{"compound": "rhombohedral AuVO2", "space_group": "R-3m", "method": "revPBE", "remark": "doubtful: it includes the strain energy of another functional's geometry", "energy of formation [eV/atom]": -1.48}
{"compound": "hexagonal Rb5AuSe3", "space_group": "P-62m", "system": "in the Rb5AgSe3 lattice", "method": "DFT (PBE)", "remark": "doubtful", "hole mass (harmonic mean over directions) [m_e]": 2.545}
{"compound": "trigonal ordered Ta0.5Nb0.5N", "space_group": "P3m1", "method": "DFT (PBE)", "density of states within about 0.2 eV of the Fermi level [states/eV per atom]": 0.253, "mean Fermi velocity [10⁵ m/s]": 3.202}
{"compound": "LuBa2Cu3O6", "space_group": "P4/mmm", "system": "+2.4% uniaxial strain along [001], other dimensions held", "method": "PW91", "energy relative to the unstrained cell [meV/atom]": 2.935, "uniaxial stress, positive in tension [GPa]": 2.478}
{"compound": "K2TeCl3Br3", "space_group": "R3m", "method": "DFT (PBE)", "computed band gap [eV]": 2.12}
{"compound": "rhombohedral Al3V3P8", "space_group": "R3", "method": "DFT (PBEsol)", "density of states within about 0.4 eV of the Fermi level [states/eV per atom]": 0.468, "spin polarisation near the Fermi level [%]": 72.10, "largest spin moment on one atom [μB]": 2.161}
{"compound": "beta-bismuth fluoride", "measured": "BiF3 (Fm-3m): volume = 12.09 Å³/atom (295 K, diffraction)", "method": "DFT-LDA", "volume [Å³/atom]": 13.0}
{"compound": "Fe", "space_group": "I-43m", "measured": "Fe (γ (fcc), Fm-3m): ordered moment = 0.7 μB (for Fe, approximate, metastable γ-Fe at low temperature)", "method": "r2SCAN meta-GGA", "density of states within about 0.4 eV of the Fermi level [states/eV per atom]": 0.577, "spin polarisation near the Fermi level [%]": -52.99, "largest spin moment on one atom [μB]": 3.118}
{"compound": "InGaPAs", "space_group": "Cm", "method": "DFT (PBEsol)", "energy of formation [eV/atom]": -0.24}
{"compound": "CdCl2-type NiCl2", "space_group": "R-3m", "system": "at 1.5 GPa", "measured": "NiCl2 (CdCl2 type, R-3m) at ambient pressure: ordered moment = 2.11 μB (for Ni)", "method": "LDA+U", "largest spin moment on one atom [μB]": 1.546}
{"compound": "ordered MoS0.5Se1.5", "system": "sheet", "method": "r2SCAN meta-GGA", "remark": "doubtful", "ionization energy [eV]": 5.47}
{"compound": "tetragonal BaMnPBi", "space_group": "I4/mmm", "method": "r2SCAN meta-GGA", "net moment [μB/atom]": 0.00}
{"compound": "cubic Cs2LiSbI6", "space_group": "Fm-3m", "system": "+1.5% (001) biaxial strain", "method": "DFT-LDA", "hole mass (harmonic mean over directions) [m_e]": 0.702, "energy relative to the unstrained cell [meV/atom]": 2.019, "mean in-plane stress, positive in tension [GPa]": 0.542}
{"compound": "trigonal LaYSc2O6", "space_group": "P-3m1", "system": "under biaxial strain of +2.25% in the (0001) plane, other dimensions fixed", "method": "DFT-LDA", "mean distance to the nearest neighbour [Å]": 2.102, "shortest distance from O to its first shell of neighbours [Å]": 1.992, "longest distance from O to its first shell of neighbours [Å]": 2.132}
{"compound": "tetragonal MgSnGe2O4", "space_group": "I4mm", "method": "DFT-LDA", "remark": "doubtful: it includes the strain energy of another functional's geometry", "energy of formation [eV/atom]": -1.68}
{"compound": "rhombohedral Mn2CoAgSb2", "space_group": "R3m", "system": "-3% uniaxial deformation along [11-20]", "method": "vdW-DF-C09", "density of states within about 0.2 eV of the Fermi level [states/eV per atom]": 0.338, "spin polarisation near the Fermi level [%]": 73.60, "largest spin moment on one atom [μB]": 4.052}